DFT results

Compound, Symmetry, Case, Method, Result, experiment
MgZn2Te3, Imm2, -, DFT (r2SCAN), K_0 45 GPa, -
La3Mg7In4, C2/m, -, DFT (r2SCAN), volume per atom 26.4 A^3/atom, -
ZnIn2GeN4, I-42m, -, hybrid DFT (HSE06), calculated bandgap 1.52 eV, -
AgCuCdSiS4, I-4, -, "the study of doping limits (r2SCAN, against HSE06's band edges)", "n-type doping limit below the conduction band minimum 0.95 eV; lowest Fermi level attainable by p-type doping, referenced to the VBM 0.50 eV; lower of the n-type and p-type doping limits 0.50 eV", -
Ba2MgTeO6, Fm-3m, -, r2SCAN+rVV10, shear modulus μ 84 GPa; E 208 GPa, -
Fe2Ir3, R-3m, "neutral vacancy on the iron sublattice (V_Fe), iron-rich environment", DFT (r2SCAN), formation energy E_f 1.79 eV, -
Sc4NiGe8, Pmm2, -, DFT (r2SCAN), net magnetization 0.00 μB/atom, -
AgBi7Ge8Te20, P1, -, r2SCAN+rVV10, net magnetization 0.00 μB/atom, -
ScCd3, P63/mmc, -, DFT (r2SCAN), volume per atom 21.1 A^3/atom, volume = 21.05 Å³/atom (diffraction)
SbSiTe3, R-3, -, "HSE06 with spin-orbit coupling where it matters, at 300 K", hole density-of-states effective mass (HSE06) 0.60 m_e, -
Sc2NbN, Immm, -, DFT (r2SCAN), formation enthalpy -0.90 eV atom⁻¹, -
Sc2SiTe, R-3m, (10-14) surface, r2SCAN+rVV10, E_surf 0.83 J/m², -